Computed values

Bi2O2Te in I4/mmm, +4.5% shear strain between [100] and [001] by HSE12s -> theoretical VBM–CBM gap 0.28 eV
NiWSe4 in P2/c, +1.5% uniaxial strain along [100] by rMGGAC -> theoretical VBM–CBM gap 0.00 eV
PbCd3S4 in Pm, +1.5% biaxial strain in the (001) plane by LC-ωPBE -> theoretical VBM–CBM gap 6.21 eV
In2AlPAs2 in Pm, -1% uniaxial strain along [001] by DFT-HSE06 -> theoretical VBM–CBM gap 1.17 eV
C4H7I2NS2 in #9, at 2.5 GPa by HISS -> theoretical VBM–CBM gap 3.63 eV
TaF4 (tantalum tetrafluoride) in #139 by HISS+SOC -> theoretical VBM–CBM gap 0.00 eV
Li10Zn4O9 in P42/nmc by DD-RSH-CAM -> theoretical VBM–CBM gap 6.16 eV
InAl4Sb5 in Imm2 by DFT-HSE06 -> theoretical VBM–CBM gap 1.63 eV
C6H6N2OS2 in #4, at 1 GPa by DD-PBE0 -> theoretical VBM–CBM gap 3.60 eV
KGaSnS4 in #82 by SCAN -> theoretical VBM–CBM gap 2.90 eV [experiment: KGaSnS4 (cubic, Pa-3): band gap 2.1 eV]
B2 LuZn in #221 by DFT-PBEsol -> theoretical VBM–CBM gap 0.00 eV
BaAg2TlSe4 in #121 by DFT-HSE06 -> theoretical VBM–CBM gap 0.00 eV
RbCr5S8 in C2/m, +0.5% biaxial strain in the (001) plane by DFT-PBEsol (remark: doubtful: the gap is so narrow that the bands may be crossed or inverted) -> theoretical VBM–CBM gap 0.04 eV
Ca2Au3P in #166 by DFT (LDA) -> theoretical VBM–CBM gap 0.00 eV
C12H7NO3 in #2, at 3 GPa by HISS -> theoretical VBM–CBM gap 2.91 eV
VNi in #166 by MS-B86bl -> theoretical VBM–CBM gap 0.00 eV
C6H14O5 in #5, at 3 GPa by DFT (LDA) -> theoretical VBM–CBM gap 5.78 eV
α-Ti3C2Si, +2.25% shear strain between [11-20] and [0001] by DFT-r2SCAN -> theoretical VBM–CBM gap 0.00 eV [experiment: unstrained Ti3C2Si (P63/mmc): band gap 0 eV (a metal, no gap)]
Zr2Ta3NbN2 in #99, -1.6% biaxial strain in the (001) plane by N12 -> theoretical VBM–CBM gap 0.00 eV
D03 Fe3Ge, +1.5% uniaxial strain along [111], other dimensions held by MS2 -> theoretical VBM–CBM gap 0.00 eV
Hg4MgSe2Te3 in #160 by DFT-HSE06 -> theoretical VBM–CBM gap 0.00 eV
Sn3Te4 in R-3m, -0.75% biaxial strain in the (0001) plane by DFT-HSE06 -> theoretical VBM–CBM gap 0.00 eV
CaSnC2O6 in R-3, +3% biaxial strain in the (0001) plane, other dimensions held by DFT-PBEsol -> theoretical VBM–CBM gap 3.53 eV
HgSnBi2 in P4/mmm by HISS -> theoretical VBM–CBM gap 0.00 eV
MgMn2Sn2O5 in Cm by HISS (remark: not the ground state) -> theoretical VBM–CBM gap 2.07 eV
Hf2S (dihafnium sulfide) in #194, -2.4% uniaxial strain along [1-100], other dimensions held by AM05 -> theoretical VBM–CBM gap 0.00 eV
Cu2Ag7 in #162, at 12 GPa by DFT-HSE06 -> theoretical VBM–CBM gap 0.00 eV
Mn2NiZnC in #123, spins parallel by BEEF-vdW -> theoretical VBM–CBM gap 0.00 eV
MgHg2ZnTe4 in #160 by evGW0@r²SCAN -> theoretical VBM–CBM gap 1.06 eV
IrRhZnAl in #131 by DFT-HSE06 -> theoretical VBM–CBM gap 0.00 eV
NaAuC2 in P4/mmm, +2% biaxial strain in the (001) plane by DFT-HSE06 -> theoretical VBM–CBM gap 2.25 eV
CsKNa2Zn4P4 in I4mm by DFT-r2SCAN -> theoretical VBM–CBM gap 0.93 eV